First-principles data

Ge1 La1 Pd1 in #194
functional: DFT-PBE
atomic volume: 23.3 Å³ per atom

Ruddlesden-Popper Sr3Fe2O6 in #139
functional: r2SCAN+U
atomic volume: 13.8 Å³ per atom

AlF3 (aluminum fluoride) in #65
functional: DFT-r2SCAN
atomic volume: 12.4 Å³ per atom
measured: AlF3 (R-3c): volume = 10.92 Å³/atom (diffraction)

Ag1 Cl6 Te1 Tl1 in #149
functional: r2SCAN+rVV10
atomic volume: 30.3 Å³ per atom

Eu3BiN in Pm-3m
functional: DFT-r2SCAN
atomic volume: 25.9 Å³ per atom

Co2 K1 S1 Se1 in #107
functional: DFT-r2SCAN
atomic volume: 19.6 Å³ per atom

(C5H6S4Br)2(Br2)(Br3)2 in #2
functional: r2SCAN+D4
atomic volume: 18.4 Å³ per atom
measured: volume = 18.07 Å³/atom (150 K, diffraction)

Li3ScBi2 in P-3m1
functional: DFT-r2SCAN
atomic volume: 21.1 Å³ per atom

Be1 Cs2 Mn2 S4 in #134
functional: r2SCAN+rVV10
atomic volume: 25.0 Å³ per atom

I1 La2 Ni2 in #139
functional: DFT-r2SCAN
atomic volume: 25.2 Å³ per atom

Cu1 Ga1 Zn5 in #12, without spin polarization
functional: DFT-r2SCAN
atomic volume: 14.6 Å³ per atom

K2 Mo1 Nb2 O9 in #6
functional: DFT-r2SCAN
atomic volume: 13.1 Å³ per atom